[AM05] defect chalcopyrite CdGa₂S₄: cell parameter a = 5.561 Å, c lattice constant = 10.256 Å; vs experiment: a = 5.577, c = 10.08 Å (thiogallate)
[r²SCAN] B31 RhGe: cell parameter a = 5.660 Å, lattice parameter b = 3.347 Å, c lattice constant = 6.418 Å; vs experiment: a = 5.7, b = 3.25, c = 6.48 Å (diffraction, on the paper's own axes)
[r²SCAN+rVV10] NaCeP2Se6 (P21/c): cell parameter a = 12.112 Å, lattice parameter b = 7.681 Å, c lattice constant = 11.686 Å, β angle = 111.77 °
[vdW-DF-cx] rock-salt NdN: cell parameter a = 5.120 Å; vs experiment: a = 5.151 Å (NaCl type)
[HSE] α-Ta5Si3 (I4/mcm): cell parameter a = 6.524 Å, c lattice constant = 11.766 Å; vs experiment: a = 9.88, c = 5.06 Å (diffraction)
[BLYP] K2ZnSn2Se6 (P4/ncc) (remark: it relaxed far from the starting structure): cell parameter a = 8.795 Å, c lattice constant = 20.431 Å; vs experiment: a = 8.151, c = 19.57 Å (293 K, diffraction)
[BEEF-vdW] iseite (Mn₂Mo₃O₈): cell parameter a = 5.850 Å, c lattice constant = 10.355 Å; vs experiment: a = 5.798, c = 10.271 Å (single crystal, 300 K, single-crystal X-ray diffraction)
[BLYP] KAg₂SbS₃ (P1̄, No. 2): cell parameter a = 7.084 Å, lattice parameter b = 9.901 Å, c lattice constant = 11.375 Å, unit-cell parameter α = 91.95 °, β angle = 92.19 °, unit-cell parameter γ = 89.68 °
[RPBE] BaCuSeF (P4/nmm, No. 129): cell parameter a = 4.320 Å, c lattice constant = 9.378 Å; vs experiment: a = 4.239, c = 9.122 Å
[rVV10] celestine (SrSO₄): cell parameter a = 8.394 Å, lattice parameter b = 5.388 Å, c lattice constant = 6.907 Å; vs experiment: a = 8.377, b = 5.35, c = 6.873 Å (diffraction, on the paper's own axes)
[GGA-PBE] BaSi2O5 (Pnma): cell parameter a = 13.661 Å, lattice parameter b = 7.779 Å, c lattice constant = 4.704 Å; vs experiment: a = 13.512, b = 7.69, c = 4.634 Å (diffraction, on the paper's own axes)
[r²SCAN] K₂EuSiSe₅ (P2₁/c, No. 14): cell parameter a = 11.705 Å, lattice parameter b = 9.889 Å, c lattice constant = 8.915 Å, β angle = 91.29 °
[PBE+D3] SrHI₃O₉ (P2₁/c, No. 14): cell parameter a = 7.101 Å, lattice parameter b = 16.048 Å, c lattice constant = 7.374 Å, β angle = 93.25 °
[HSE06+D3] Heusler Co₂MnGe: cell parameter a = 5.645 Å; vs experiment: a = 5.745 Å (Cu2MnAl type)
[LAK] rock-salt PbSe: cell parameter a = 6.328 Å; vs experiment: a = 6.124 Å (halite, 298 K)
[rev-vdW-DF2] hcp Sc (P6₃/mmc, No. 194): cell parameter a = 3.290 Å, c lattice constant = 5.097 Å; vs experiment: a = 3.309, c = 5.273 Å (α)
[r²SCAN] TeCl₄ (C2/c, No. 15): cell parameter a = 17.297 Å, lattice parameter b = 10.714 Å, c lattice constant = 15.487 Å, β angle = 116.74 °
[GGA-PBE] CsGeB₃O₇ (Pna2₁, No. 33): cell parameter a = 9.707 Å, lattice parameter b = 10.238 Å, c lattice constant = 7.091 Å; vs experiment: a = 9.542, b = 9.823, c = 7.009 Å (293 K, diffraction, on the paper's own axes)
[SCAN] β-GeS₂ (P2₁/c, No. 14): cell parameter a = 6.777 Å, lattice parameter b = 16.280 Å, c lattice constant = 11.902 Å, β angle = 90.86 °; vs experiment: a = 6.695, b = 16.037, c = 11.423 Å (monoclinic layered, single crystal, 300 K, single-crystal X-ray diffraction, on the paper's own axes)
[HSEsol] B3 BeTe: cell parameter a = 5.600 Å; vs experiment: a = 5.626 Å (sphalerite, 298 K)
[MS2] CsCl-type ZrRu: cell parameter a = 3.250 Å; vs experiment: a = 3.253 Å (diffraction)
[revPBE] Pb₃Bi(PO₄)₃ (Cc, No. 9): cell parameter a = 10.735 Å, lattice parameter b = 15.156 Å, c lattice constant = 9.277 Å, β angle = 125.30 °
[rVV10] ZnWO4 (P2/c): cell parameter a = 4.724 Å, lattice parameter b = 5.812 Å, c lattice constant = 4.991 Å, β angle = 90.55 °; vs experiment: a = 4.693, b = 5.721, c = 4.928 Å (diffraction, on the paper's own axes)
[revPBE+D3] Eu₂W₃O₁₂ (C2/c, No. 15) (remark: D3 may have made this false): cell parameter a = 7.721 Å, lattice parameter b = 11.598 Å, c lattice constant = 11.576 Å, β angle = 109.92 °